Computed values

## ZrSnS3Se (P3m1)
HSE06 hybrid DFT results
computed band gap E_g: 1.23 eV

## chalcopyrite AgAlSe2 (I-42d), -3% biaxial strain in the (110) plane
HSE06@PBE results
computed band gap E_g: 2.19 eV
observed: unstrained AgAlSe2 (I-42d): band gap = 2.5 eV